Calculated properties

| Formula | Space group | Functional | Remark | Néel temperature TN from a fit to HSE06 energies of magnetic orderings [K] | lab value |
|---|---|---|---|---|---|
| SrMn2As2 | Pnma | HSE06 fit to orders, Monte Carlo | classical, and 337 K with the quantum factor | 239 | SrMn2As2 (P-3m1): Néel temperature 120 K (by heat capacity, on a single crystal) |
| rutile-type PdF2 | P42/mnm | HSE06 fit to orders, Monte Carlo | classical, and 424 K with the quantum factor | 212 | Néel temperature 217 K (rutile) |